Computed values

At the HSE06 level, RbH (Cmcm) shows a theoretical smallest direct band-gap energy E_g,dir of 3.87 eV. In the lab, RbH (Fm-3m) shows a band gap of 4.91 eV (powder, optical transmission).
According to HSE06, LiBaRhF6 (P312) has a theoretical smallest direct band-gap energy E_g,dir of 4.63 eV.
At the HSE06 level, Ba2PbTiO6 (R-3m) shows a theoretical smallest direct band-gap energy E_g,dir of 2.43 eV and a bandgap calculated with spin–orbit coupling (SOC) of 2.42 eV.
At the HSE06 level, RaGeTeO6 (P312) shows a theoretical smallest direct band-gap energy E_g,dir of 4.95 eV.
According to HSE06, YBO2Se (Cmc21) has a theoretical smallest direct band-gap energy E_g,dir of 3.84 eV.
According to HSE06, RbClF2 (R-3m) has a theoretical smallest direct band-gap energy E_g,dir of 5.53 eV.
According to HSE06, Li2MgSnSe4 (Pmn21) has a theoretical smallest direct band-gap energy E_g,dir of 2.64 eV and a bandgap calculated with spin–orbit coupling (SOC) of 2.53 eV. Experiment gives Li2MgSnSe4 (Pmn21) a band gap of 2.62 eV (orthorhombic diamond-like, powder, 300 K, UV-vis-NIR diffuse reflectance).
At the HSE06 level, K2TaNbO6 (Cm) shows a theoretical smallest direct band-gap energy E_g,dir of 3.81 eV and a bandgap calculated with spin–orbit coupling (SOC) of 3.51 eV. When KTa0.5Nb0.5O3 (alloy) is measured, the band gap is 3.6 eV.
According to HSE06, fischesserite (Ag3AuSe2) has a theoretical smallest direct band-gap energy E_g,dir of 0.96 eV and a bandgap calculated with spin–orbit coupling (SOC) of 0.98 eV. As measured, it has a band gap of 0.9 eV (powder, diffuse reflectance).
At the r2SCAN level, Ca2B6O11 (P21/c) shows a theoretical smallest direct band-gap energy E_g,dir of 6.35 eV.
At the HSE06 level, Mg5ScAl7Si5N18 (P1) shows a theoretical smallest direct band-gap energy E_g,dir of 5.23 eV.
At the HSE06 level, tetragonal zircon BiVO4 (I41/amd) shows a theoretical smallest direct band-gap energy E_g,dir of 3.67 eV.
According to HSE06, LaCu3Se3 (P-31m) has a theoretical smallest direct band-gap energy E_g,dir of 2.13 eV, a density of 6.24 g/cm3 and a signed distance to the hull of all other phases (positive above) of -8 meV/atom.
At the HSE06 level, Ca2SnGeTe4 (Cm) shows a theoretical smallest direct band-gap energy E_g,dir of 1.09 eV.
At the HSE06 level, CuIn5Se8 (F-43m) shows a theoretical smallest direct band-gap energy E_g,dir of 0.40 eV. Measurements on CuIn5Se8 (P-42m) find a band gap of 1.32 eV (film).
According to HSE06, Bi2CdTe4 (R-3m) has a theoretical smallest direct band-gap energy E_g,dir of 0.96 eV.
According to HSE06, Tl2Ag2ThTe4 (C2/m) has a theoretical smallest direct band-gap energy E_g,dir of 1.34 eV.
At the HSE06+D3 level, KC2N3 (P2/c) shows a theoretical smallest direct band-gap energy E_g,dir of 4.61 eV, a density of 2.27 g/cm3 and a signed distance to the hull of all other phases (positive above) of 7 meV/atom.
At the HSE06 level, SbSBr (Pnma) shows a theoretical smallest direct band-gap energy E_g,dir of 2.57 eV. In the lab, it shows a band gap of 2.22 eV (SbSI type).
According to HSE06, Sn2OF2 (C2/m) has a theoretical smallest direct band-gap energy E_g,dir of 3.27 eV.
At the r²SCANh level, K2NiS2 (Ibam) shows a theoretical smallest direct band-gap energy E_g,dir of 2.35 eV and a density of 2.60 g/cm3.
According to r²SCAN+U, Li2MnBr4 (I-4) has a theoretical smallest direct band-gap energy E_g,dir of 4.33 eV.
At the r²SCAN+U level, La2CuFeO6 (Fm-3m) shows a theoretical smallest direct band-gap energy E_g,dir of 1.18 eV.
At the HSE06 level, post-perovskite NaZnF3 (Cmcm) shows a theoretical smallest direct band-gap energy E_g,dir of 6.98 eV.
At the HSE06 level, UTiNb2O10 (Fddd) shows a theoretical smallest direct band-gap energy E_g,dir of 4.21 eV.
According to HSE06, KSrP (Pnma) has a theoretical smallest direct band-gap energy E_g,dir of 2.20 eV.
According to HSE06, BiIn2Se3I (R3m) has a theoretical smallest direct band-gap energy E_g,dir of 1.39 eV.
According to HSE06, KYGeS4 (P21) has a theoretical smallest direct band-gap energy E_g,dir of 3.54 eV. When it is measured, the band gap is 3.15 eV.
According to HSE06, NaPbSeBr (P4/nmm) has a theoretical smallest direct band-gap energy E_g,dir of 1.56 eV.
At the HSE06 level, Ba3Hf3GeS10 (P-1) shows a theoretical smallest direct band-gap energy E_g,dir of 1.85 eV.
According to HSE06, RbAsSe2 (C2/m) has a theoretical smallest direct band-gap energy E_g,dir of 1.64 eV, a density of 3.74 g/cm3 and a signed distance to the hull of all other phases (positive above) of 61 meV/atom.
According to HSE06, defect chalcopyrite CdGa2S4 (I-4) has a theoretical smallest direct band-gap energy E_g,dir of 3.26 eV, a density of 3.90 g/cm3 and a signed distance to the hull of all other phases (positive above) of -31 meV/atom. In experiments on it, the smallest direct gap is 3.25 eV (thiogallate, 300 K, forbidden transition, optical) and the density is 4.03 g/cm³ (defect chalcopyrite).